Computed values

| Formula | Space group | System | Functional | Remark | Volume per atom [Å^3/atom] | expt. |
|---|---|---|---|---|---|---|
| antifluorite Be2C | - | - | PET-OMat-S (machine-learned potential) | - | 6.8 | volume = 6.77 Å³/atom (diffraction) |
| TaVMoC2 | R3m | - | DFT (r2SCAN) | - | 11.4 | - |
| B3 ZnO | - | at 12 GPa | DFT (r2SCAN) | - | 11.1 | ZnO (P63mc) at ambient pressure: volume = 11.80 Å³/atom (diffraction) |
| 2H-AlN | - | (10-10) in-plane biaxial strain of +0.5% | MEAM (force field) | - | 10.5 | unstrained AlN (P63mc): volume = 10.43 Å³/atom (diffraction) |
| rhombohedral ZnMgO2 | R-3m | - | rigid-ion Morse (force field) | - | 9.3 | - |
| chernovite-(Y) (YAsO4) | - | - | DFT (PBE) | - | 13.6 | volume = 12.40 Å³/atom (diffraction) |
| MoWAl6 | P4/mmm | - | EAM (force field) | doubtful: it relaxed to a cell whose proportions differ from the given one's by over 8% | 16.8 | - |
| MgZn2O3 | P3m1 | +1.5% uniaxial strain along [0001] | PBE+U | - | 11.6 | - |
| GaBAsSb | R3m | - | MACE-MPA-0 (machine-learned potential) | - | 21.0 | - |
| tetragonal NbZrHf2N4 | I-4m2 | - | SevenNet-l3i5 (machine-learned potential) | - | 11.7 | - |
| ilmenite NbLiO3 | - | - | DFT (PBE) | - | 11.5 | volume = 11.26 Å³/atom (diffraction) |
| Zr2Ni | I4/mcm | +2.4% uniaxial strain along [100] | EAM (force field) | - | 17.8 | unstrained Zr2Ni (I4/mcm): volume = 18.32 Å³/atom (diffraction) |
| CaCP2 | R-3m | - | DFT-LDA | - | 25.3 | - |
| chalcopyrite AlCuSe2 | - | - | DFT (PBEsol) | - | 21.3 | volume = 21.54 Å³/atom (diffraction) |
| C | Fd-3m | +2% biaxial strain in the (001) plane | AIREBO (force field) | - | 5.8 | unstrained C (Fd-3m): volume = 5.67 Å³/atom (293 K, diffraction) |
| cubic Al4Os3Co | Im-3m | - | DFT (PBEsol) | - | 13.0 | - |
| NaCl-type SnSb | - | - | DFT (PBEsol) | - | 28.2 | volume = 28.79 Å³/atom (diffraction) |
| trigonal AlGa2N3 | P3m1 | (0001) in-plane biaxial strain of +3% | MACE-MPA-0+D3(BJ) (machine-learned potential) | - | 11.6 | - |
| lonsdaleite Ge | - | - | DFT (PBEsol) | - | 22.8 | Ge (Fd-3m): volume = 22.63 Å³/atom (298 K, diffraction) |
| rhombohedral VTiC | R3m | - | DFT (PBEsol) | - | 11.7 | - |
| fcc Zr | - | - | EAM (force field) | - | 23.3 | Zr (Im-3m): volume = 23.72 Å³/atom (diffraction) |
| rhombohedral ScKO2 | R-3m | - | PET-OMAD-S (machine-learned potential) | - | 13.4 | - |
| MgS | F-43m | - | PET-MAD-S 1.6 (machine-learned potential) | - | 22.7 | MgS (Fm-3m): volume = 17.61 Å³/atom (diffraction) |
| tetragonal Al4WTa | P4/mmm | - | RPBE | - | 16.3 | - |
| trigonal Mg2CdN2 | P-3m1 | - | DFT (PBEsol) | - | 12.6 | - |
| trigonal WMoC2 | P-3m1 | - | PET-OMat-S (machine-learned potential) | - | 10.6 | - |
| rhombohedral YTlS2 | R-3m | - | PET-OMAD-S (machine-learned potential) | - | 25.0 | - |
| tetragonal MoWGeSi3 | P4mm | - | DFT (PBEsol) | - | 13.7 | - |
| tetragonal Ga2AsN | P-4m2 | - | PET-OMAD-S (machine-learned potential) | - | 16.4 | - |
| trigonal Al3PN2 | P3m1 | - | vdW-DF-C09 | - | 13.4 | - |
| rhombohedral Al4C3 | R-3m | (0001) in-plane biaxial strain of -1% | DFT (PBE) | - | 11.5 | unstrained Al4C3 (R-3m): volume = 11.42 Å³/atom (diffraction) |
| L12 Al3Li | - | - | DFT-LDA | - | 15.5 | - |